At the r2SCAN+rVV10 level, NiCs<sub>2</sub>Te<sub>2</sub> in Cmmm shows a modulus of rigidity (G) of 12 GPa and a Young's modulus of 31 GPa.
According to r2SCAN+U, Ti<sub>3</sub>K<sub>2</sub>O<sub>7</sub> in P2<sub>1</sub>/m has a net magnetic moment μ of 0.00 μB per atom.
According to hybrid DFT (HSE06), kesterite InZn<sub>2</sub>CuS<sub>4</sub> has an E<sub>f</sub> of -0.80 eV per atom.
At the DFT (r2SCAN) level, Be<sub>2</sub>Si in Fm-3m shows a density of 2.08 g/cm³, an energy of cohesion of 3.84 eV per atom and a DOS(E<sub>F</sub>) of 0.121 per eV per atom.
According to hybrid DFT (HSE06), KTlIn2TeSe3 in C2/c has a calculated minimum direct energy gap of 2.46 eV.
According to DFT (r2SCAN), Tc<sub>4</sub>C in R-3m has a modulus of rigidity (G) of 148 GPa and a Young's modulus of 386 GPa.
According to r2SCAN+rVV10, Na2MgSnS4 in P2/m has a calculated bandgap energy of 1.07 eV.
According to DFT (r2SCAN), a La<sub>2</sub>BaS<sub>4</sub>(2 1 1) slab in I-42d has an E<sub>surf</sub> of 0.69 J/m2.
At the an independent-particle absorption spectrum (r2SCAN, shifted to G0W0's gap) level, MgPdO3 in R-3 (gap: G0W0, wavelength: 193, thickness: 500) shows a calculated absorption onset relative to the band gap of 0.08 eV, an optical constant n at 193 nm of 1.20 and a Δn at 193 nm of 0.392.
According to r2SCAN+rVV10, a Bi<sub>2</sub>Pb<sub>12</sub>Se<sub>15</sub>(1 1 0) slab in I4/m has an E<sub>surf</sub> of 0.44 J/m2.
According to DFT (PBEsol), GaNi<sub>2</sub>As in Pmn2<sub>1</sub> has a compression modulus of 150 GPa.
At the DFT (r2SCAN) level, BiSbO<sub>3</sub> in P4<sub>1</sub> (remark: with spin-orbit coupling) shows an E<sub>hull</sub> (compound itself excluded from the hull) of 65 meV atom⁻¹.
According to r2SCAN+D4, HfO<sub>4</sub>Se in C2/c has a compression modulus of 33 GPa.
At the DFT (r2SCAN) level, Hg<sub>2</sub>ErLi in Fm-3m (remark: 4f moments left out) shows a net magnetic moment μ of 0.00 μB per atom.
At the r2SCAN+U level, Ni<sub>8</sub>NaK<sub>15</sub>O<sub>16</sub> in Cm shows a V/N of 19.3 Å³/atom.
At the DFT (r2SCAN) level, NdTeCl in P4/nmm (carriers: electrons, per-atom: 0.1) shows a r2SCAN superconducting transition temperature at a doping of 0.1 electrons per atom of 3.9 K, an anisotropic T<sub>c</sub> at a doping of 0.1 electrons per atom (r2SCAN) of 4.6 K, a r2SCAN λ<sub>ep</sub> at 0.1 e⁻/atom doping of 0.71 and an Allen-Dynes logarithmic average frequency ω<sub>ln</sub> for n-type doping of 0.1 carriers per atom, calculated with r2SCAN of 9.6 meV.
At the DFT (r2SCAN) level, PtLi<sub>2</sub>H<sub>4</sub> in I4/mmm shows an E<sub>f</sub> of -0.48 eV per atom.
According to DFT (PBEsol), Ga<sub>3</sub>ZnKP<sub>4</sub> in R3m has an E<sub>f</sub> of -0.39 eV per atom.
According to r2SCAN's bands fitted to HSE06's (with spin-orbit coupling), Ag<sub>3</sub>PSe<sub>4</sub> in C2 (temperature: 600, bands: hse06, doping: 21) has an E<sub>g</sub> used (HSE06+SOC, < 0 for band overlap) of 1.67 eV.
As measured, TaON (C2/m) has a smallest direct gap of 2.59 eV (powder, optical). According to hybrid DFT (HSE06), anatase-type TaON has a calculated minimum direct energy gap of 3.07 eV.
According to r2SCAN+rVV10, Ag2Hg2CdTe4 in I-42m has a V/N of 29.2 Å³/atom.
At the DFT (r2SCAN) level, GaInCaO<sub>4</sub> in Pnma shows a V/N of 11.5 Å³/atom.
According to r2SCANh, of the electrons alone, at long wavelengths, Zn<sub>2</sub>I<sub>3</sub>Cl<sub>3</sub> in C2 has a birefringence of 0.591 and an optical refractive index of 1.905.
According to r2SCAN with the coupling to phonons, cubic Ni<sub>2</sub>ZnIn in Fm-3m (spin-orbit: if heavy) has a γ (r2SCAN, with SOC correction if any) of 6.67 mJ/(mol K²).
According to DFT (r2SCAN), a NiDyB<sub>4</sub>(0 4 1) slab in Pbam (nonmagnetic calculation) has a work function of 3.94 eV.
At the r2SCAN+rVV10 level, Sn<sub>2</sub>KCsS<sub>3</sub> in R32 shows a V/N of 35.7 Å³/atom.
According to DFT (r2SCAN), Zr<sub>5</sub>Sc<sub>2</sub>B<sub>12</sub>N in R-3m has an E<sub>f</sub> of -1.14 eV per atom.
According to DFT (r2SCAN), Hf<sub>2</sub>GeSiTe<sub>2</sub> in Pccm has a r2SCAN resistivity of a square wire of width 8 nm at 300 K of 21.0 μΩ·cm.
At the DFT (PBEsol) level, the (211) surface of Zr2N in P42/mnm shows a work function of 3.22 eV.
At the r2SCANh level, NbTaBaO<sub>6</sub> in P3 (remark: without LO-TO splitting) shows a highest Γ-point phonon frequency of 789 cm-1.
At the DFT (PBEsol) level, MgTb<sub>2</sub>Ge<sub>2</sub>H in P4/mbm shows an E<sub>f</sub> of -0.77 eV per atom.
According to r2SCAN+rVV10, a TcMo<sub>2</sub>(01-14) slab in P-3m1 has an E<sub>surf</sub> of 3.34 J/m2.